Task: estimate the r2SCAN+rVV10 result for α-BeI2 (Ibam).
Answer: total magnetic moment per atom 0.00 μ_B/atom

Q: What does r2SCAN+rVV10 give for Y3SnBr5 (C2/m) (remark: the crystal is unstable)?
A: The energy required to release solid Br is 1.60 eV per atom.

Experimentally, PbSe (Fm-3m) has a band gap of 0.26 eV (halite, 298 K).
Task: estimate the DFT-HSE06 result for rocksalt PbSe (Fm3̄m).
Answer: calculated band-gap energy 0.72 eV

Task: estimate the r2SCAN+rVV10 result for Ba2InS3Br (Amm2).
Answer: total magnetic moment per atom 0.00 μ_B/atom

Task: estimate the DFT-r2SCAN result for PdBa₂F₆ (Cmce).
Answer: crystal density 5.01 g/cm³, decomposition energy (negative if stable) -3 meV atom⁻¹ and cohesive energy 4.77 eV per atom

Task: estimate the DFT-HSE06 result for RbAsF₆ (R3̄).
Answer: calculated minimum vertical gap between the valence and conduction bands 8.25 eV

Q: What does DFT-r2SCAN give for Rh₄Na₃Si₄ (I4̄3m)?
A: The total magnetic moment per atom is 0.00 μ_B/atom.

Task: estimate the G₀W₀@r2SCAN, before the exciton result for SrBa₂Cl₆ (Immm).
Answer: calculated G0W0 band gap without excitonic effects 8.20 eV

Task: estimate the r2SCAN+rVV10 result for Mn₂TaRb₃As₄ (Cm).
Answer: formation energy -0.55 eV per atom

Q: What does r2SCAN+rVV10 give for Li₃Rb₂I₅ (C2/m)?
A: The total magnetic moment per atom is 0.00 μ_B/atom.

Task: estimate the DFT-PBE result for V₂NdBaO₆ (Fm3̄m) (remark: 4f moments left out).
Answer: total magnetic moment per atom 0.00 μ_B/atom

Q: What does DFT-r2SCAN give for TiMnCo3Sn2 (R3m)?
A: The formation energy is -0.20 eV per atom.

Experiment gives Li6NBr3 (Fm-3m) a volume of 17.59 Å³/atom (diffraction).
Q: What does DFT-HSE06 give for Li₆NBr₃ (Fm3̄m)?
A: The average volume per atom is 17.9 Å3/atom.

Task: estimate the DFT-PBE result for Sr2CoN2 (I4/mmm).
Answer: maximum on-site magnetic moment 1.24 μ_B, μ_0M 0.21 T, magnitude of the spin polarisation P at the Fermi energy 12 % and magnetic energy difference ΔE = E_other − E_FM (lowest-energy other order) 8 meV per magnetic atom

Q: What does DFT-HSE06 give for AlLi₃S₃ (C2)?
A: The calculated band-gap energy is 4.77 eV.

Q: What does DFT-r2SCAN give for CoKS₂ (C2/c)?
A: The calculated band-gap energy is 0.00 eV.

Task: estimate the DFT-HSE06 result for SnHgCs₂ (Cmcm).
Answer: calculated minimum vertical gap between the valence and conduction bands 0.70 eV and crystal density 5.11 g/cm³

Task: estimate the DD-r2SCANH with spin-orbit coupling result for CeSrN₂ (Pmmm).
Answer: E_g^dir − E_g (DD-r2SCANH) 0.00 eV

Task: estimate the DFT-r2SCAN result for Fe₂AgO₄ (R3m).
Answer: maximum on-site magnetic moment 3.84 μ_B, μ_0M 0.86 T and magnetic energy difference ΔE = E_other − E_FM (lowest-energy other order) -128 meV per magnetic atom

Task: estimate the r2SCAN+U result for Eu₂NH₂ (P3̄m1).
Answer: divalent-to-trivalent valence transition energy -0.72 eV per ion and (V_divalent − V_trivalent)/V_divalent 19.1 %

Q: What does G₀W₀@HSE06 give for CrBaF₆ (C2/m)?
A: The spin-conserving E_g^dir (G0W0/HSE06) is 4.40 eV, the CBM spin splitting ΔE_CBM (G₀W₀/HSE06) is 1.30 eV, the HSE06+G0W0 band gap is 4.40 eV and the VBM exchange splitting ΔE_ex (G₀W₀/HSE06) is 1.41 eV.

Task: estimate the DFT-r2SCAN result for NaCr2O4 (P-3).
Answer: formation energy -2.26 eV per atom

Q: What does DFT-r2SCAN give for Ga₂Ir₃Mn₃B (P6̄2m)?
A: The average volume per atom is 13.2 Å3/atom.

Task: estimate the DFT-r2SCAN result for Rb₃AsF₆ (C2/m).
Answer: total magnetic moment per atom 0.00 μ_B/atom

Q: What does a test of r2SCAN's magnetic order (no splitting calculated) give for RuAgLu₂O₆ (Pnnm)?
A: The average altermagnetic spin splitting (HSE06) is 0.000 eV.

Task: estimate the r2SCAN+U+rVV10 result for PdMnRbBr₅ (P2₁/m).
Answer: calculated band-gap energy 1.12 eV

Q: What does DFT-r2SCAN give for Sn₃NiSc₅ (P6₃/mcm)?
A: The formation energy is -0.69 eV per atom.

Task: estimate the DFT-r2SCAN result for OsPa₂As (R3̄m).
Answer: shear modulus 35.6 GPa and E 97.7 GPa

Task: estimate the DFT-PBE result for CrIr3 (P63/mmc).
Answer: formation energy -0.23 eV per atom

Measurements on FeInO3 (P63/mmc) find a volume of 11.67 Å³/atom (296 K, diffraction).
Task: estimate the r2SCAN+U result for LiNbO3-type FeInO3 (R3c).
Answer: average volume per atom 11.3 Å3/atom

Task: estimate the r2SCAN+rVV10 result for TaCsAs₂ (C2/c).
Answer: formation energy -0.39 eV per atom

Q: What does DFT-r2SCAN give for Rb2ZrF6 (Fm-3m)?
A: The B_0 is 16 GPa.